{"compound": "Mn6SnBi", "space_group": "P-6m2", "method": "PET-OMat-S (machine-learned potential)", "compression modulus [GPa]": 137}
{"compound": "Co2Fe5", "space_group": "No. 12", "method": "MACE-MPA-0 (machine-learned potential)", "compression modulus [GPa]": 210}
{"compound": "OPb3Sn", "space_group": "No. 221", "method": "DFT-PBEsol", "compression modulus [GPa]": 61}
{"compound": "fcc iridium", "space_group": "No. 225", "method": "PW91", "compression modulus [GPa]": 342, "lab value": "bulk modulus = 339 GPa (fcc, high-pressure powder XRD)"}
{"compound": "CoAl", "space_group": "P213", "method": "DFT-PBEsol", "compression modulus [GPa]": 179, "lab value": "CoAl (Pm-3m): bulk modulus = 162 GPa"}
{"compound": "Ba2RuSnO6", "space_group": "P4/mmm", "method": "MACE-MPA-0 (machine-learned potential)", "compression modulus [GPa]": 142}
{"compound": "fluorite-type LaH2", "space_group": "Fm-3m", "method": "DFT-PBEsol", "compression modulus [GPa]": 67, "lab value": "bulk modulus = 66.7 GPa (at room temperature, by high-pressure x-ray diffraction)"}
{"compound": "Sn3SSeTe", "space_group": "P3m1", "method": "DFT-PBEsol", "compression modulus [GPa]": 55}
{"compound": "AgCs2F6Sc", "space_group": "No. 225", "system": "fixed Cs2AgGaF6 cell", "method": "DFT-PBE", "compression modulus [GPa]": 56}
{"compound": "rock-salt GaN", "space_group": "Fm-3m", "method": "WC", "compression modulus [GPa]": 229, "lab value": "bulk modulus = 208 GPa (NaCl type, bulk material, high-pressure phase, high-pressure X-ray diffraction)"}
{"compound": "I2Li4Se2Sr", "space_group": "No. 123", "method": "DFT-PBEsol", "compression modulus [GPa]": 24}
{"compound": "Cu4MgS5", "space_group": "No. 82", "method": "PET-MAD-S 1.6 (machine-learned potential)", "compression modulus [GPa]": 83}
{"compound": "PtS2Se2Sn", "space_group": "No. 6", "method": "MACE-MPA-0+D3(BJ) (machine-learned potential)", "compression modulus [GPa]": 41}
{"compound": "Al2Ge2Ni7", "space_group": "No. 187", "method": "PET-OMat-S (machine-learned potential)", "compression modulus [GPa]": 158}
{"compound": "AsGaInSb", "space_group": "No. 156", "method": "DFT-PBEsol", "compression modulus [GPa]": 53}
{"compound": "h-gallium(II) telluride", "method": "PBE+D3(BJ)", "compression modulus [GPa]": 27, "lab value": "GaTe (C2/m): bulk modulus = 36.1 GPa (high-pressure diffraction)"}
{"compound": "Si7Sn3", "space_group": "No. 160", "method": "PET-OMat-S (machine-learned potential)", "compression modulus [GPa]": 63}
{"compound": "AuCd4CuLi2", "space_group": "No. 160", "method": "PET-OMAD-S (machine-learned potential)", "compression modulus [GPa]": 64}
{"compound": "Hg5S4Te", "space_group": "I-4m2", "method": "DFT (LDA)", "compression modulus [GPa]": 60}
{"compound": "GaInSSe", "space_group": "No. 160", "method": "MACE-MPA-0+D3(BJ) (machine-learned potential)", "compression modulus [GPa]": 26}
{"compound": "Nb2SSe", "space_group": "No. 187", "method": "MACE-MPA-0 (machine-learned potential)", "compression modulus [GPa]": 185}
{"compound": "Bi6SeTe5", "space_group": "No. 156", "method": "GFN1-xTB (tight binding)", "compression modulus [GPa]": 73}
{"compound": "copper(I) tetrathiophosphate", "space_group": "No. 4", "method": "PET-OMAD-S (machine-learned potential)", "compression modulus [GPa]": 79}
{"compound": "spinel trisilicon tetranitride", "method": "SevenNet-l3i5 (machine-learned potential)", "compression modulus [GPa]": 347, "lab value": "bulk modulus = 308 GPa (cubic spinel (gamma), powder, quoted from earlier experiment)"}
{"compound": "Pb3S4Sn", "space_group": "No. 65", "method": "DFT (LDA)", "compression modulus [GPa]": 65}
{"compound": "Al3As5Ga3Sb", "space_group": "No. 8", "method": "MACE-MPA-0+D3(BJ) (machine-learned potential)", "compression modulus [GPa]": 75}
{"compound": "HfC", "space_group": "P63/mmc", "method": "DFT-PBEsol", "compression modulus [GPa]": 200, "lab value": "HfC (Fm-3m): bulk modulus = 241 GPa (298 K)"}
{"compound": "ScAl3O6", "space_group": "R3", "method": "SevenNet-0 (machine-learned potential)", "compression modulus [GPa]": 203}
{"compound": "elemental iron", "space_group": "No. 225", "method": "DFT-PBE", "remark": "doubtful", "compression modulus [GPa]": 286, "lab value": "Fe (bcc, Im-3m): bulk modulus = 160 GPa"}
{"compound": "face-centered cubic strontium", "method": "PET-OMAD-S (machine-learned potential)", "compression modulus [GPa]": 12, "lab value": "bulk modulus = 11.6 GPa (298 K, isothermal)"}
{"compound": "CdHgS2", "space_group": "No. 156", "system": "fixed HgZnS2 cell", "method": "PET-OMat-S (machine-learned potential)", "compression modulus [GPa]": 88}
{"compound": "Al4AsP2Sb", "space_group": "No. 8", "method": "MACE-MPA-0 (machine-learned potential)", "compression modulus [GPa]": 80}